Calculations on GdY₃Cu₂O₈ (gadolinium yttrium copper oxide) in Amm2 with r²SCAN yield a net magnetic moment μ of 0.5 μB/atom.
As measured, NbS2 (phase not stated) has a formation enthalpy of -356 kJ/mol (298.15 K). Calculations on 2H-niobium(IV) sulfide with rMS-RPBEl (remark: doubtful: it includes the strain energy of another functional's geometry) yield a heat of formation of -0.9 eV/atom.
With HSE06, we obtain for NaLiTa₂O₆ (sodium lithium tantalum oxide) in R3 (R3 order with 23% unlike pairs) a calculated bandgap energy of 3.8 eV.
Experiment gives CuBr2 (C2/m) a volume of 25.58 Å³/atom (293 K, diffraction). Calculations on CuBr2 in Pa-3 with PET-OMat-S (machine-learned potential) yield an atomic volume of 22 Å^3/atom.
Calculations on rhombohedral lanthanum aluminium oxide (+1.5% shear strain between [0001] and [11-20]) with PET-OMat-S (machine-learned potential) yield a strain energy per atom of 0.475 meV per atom and a shearing stress of 1.407 GPa.
Calculations on Li₁₄MnCuO₉ (lithium manganese copper oxide) in P3 (+3% biaxial strain in the (0001) plane, other dimensions held) with SevenNet-0 (machine-learned potential) yield a strain energy per atom of 7.664 meV per atom and a ⟨σ∥⟩ (tension positive) of 4.097 GPa.
Calculations on Ba7Y3S2 in Cmmm with PBEsol yield an atomic volume of 44 Å^3/atom.
With MACE-MPA-0 (machine-learned potential), we obtain for PbZn4S3Te2 in I4/mmm an atomic volume of 23 Å^3/atom.